We ran r2SCAN meta-GGA on ordered BiSe₀.₂S₀.₈ (space group Immm) and found that its mass density is 8.073 g/cm^3, its mean nearest-neighbor separation is 2.945 angstrom, its a is 4.712 angstrom, its unit-cell parameter b is 5.938 angstrom, its length of lattice vector c is 18.41 angstrom and its average distance from the Bi site to its 6 nearest neighbors is 2.984 angstrom.
When Ti₅WZn₂ (space group I4/mmm) is calculated with r2SCAN meta-GGA, the heat of formation is -0.11 eV atom⁻¹.
When C₁₆H₈S₃ (space group P2₁2₁2₁) is calculated with r2SCAN+D3(BJ), the a is 3.850 angstrom, the unit-cell parameter b is 7.528 angstrom, the length of lattice vector c is 41.21 angstrom, the mass density is 1.648 g/cm^3 and the mean nearest-neighbor separation is 1.245 angstrom. In the lab, C16H8S3 (P212121) shows a = 3.883, b = 7.594, c = 41.63 Å (173 K, diffraction, on the paper's own axes).
When Ag2B2SSe3 (space group C2) (C2 order with 33% unlike pairs) is calculated with HSE06 hybrid DFT, the theoretical band gap is 2.69 eV.
When PtCuF₄ (space group Immm) is calculated with HSE06 hybrid DFT (remark: doubtful: the k-mesh, or the interpolation on it, may be too coarse), the maximum local spin moment is 0.717 μB.
We ran GW (G₀W₀@r2SCAN) on Rb₄HfSe₄ (space group I4̄2m) (at the lattice parameters of Rb₄HfS₄) and found that its theoretical band gap is 4.04 eV.
When SrCrO2 (space group P4/mmm) (on the lattice of SrCuO2) is calculated with PET-OMat-S (machine-learned potential), the Hill shear modulus is 95.05 GPa, the polycrystalline Young's modulus (Hill) is 228.3 GPa, the elastic modulus C11 is 353.0 GPa, the elastic modulus C12 is 74.58 GPa, the elastic modulus C13 is 38.94 GPa and the elastic modulus C33 is 193.2 GPa.
When Li₃GaN₂ (space group Ia3̄) (ε_biax = -3% in the (110) plane, all other strains zero) is calculated with r2SCAN+D3(BJ), the conduction-band effective mass is 0.38 mₑ.
When Y₅O₇ (space group C2/m) is calculated with r2SCAN meta-GGA, the N(E) within ~0.4 eV of E_F is 0.124 states/eV per atom.
We ran r2SCAN meta-GGA on cubic PbHfO₃ (space group Pm3̄m) (remark: doubtful) and found that its directionally averaged hole effective mass (harmonic mean) is 0.503 mₑ.
We ran GGA-PBEsol on monoclinic WO₃ (space group P2₁/c) (+0.5% isotropic strain within the (010) plane) and found that its conduction-band effective mass is 0.41 mₑ. Experiment gives unstrained WO3 (P21/c) an electron mass of 0.9 m_e (298 K, approximate value).
When Al₃B₄N₆As (space group R3m) is calculated with r2SCAN meta-GGA, the a is 2.929 angstrom, the length of lattice vector c is 50.73 angstrom, the mass density is 3.743 g/cm^3 and the mean nearest-neighbor separation is 1.659 angstrom.
When Mn₄Co₃Ni (space group P4/mmm) is calculated with PET-OMat-S (machine-learned potential), the mean atomic volume is 11.8 A^3/atom.
We ran rSCAN on Rb₂NbBr₆ (space group Fm3̄m) and found that its mean atomic volume is 33.0 A^3/atom.
When AgAu2Al3In (space group Amm2) (on the lattice of AgCu2Al3In) is calculated with r2SCAN meta-GGA, the N(E) within ~0.4 eV of E_F is 0.334 states/eV per atom.
When Cu2HgGeSe2Te2 (space group C2) is calculated with HSE06 hybrid DFT (remark: doubtful: it includes the strain energy of another functional's geometry), the heat of formation is -0.29 eV atom⁻¹.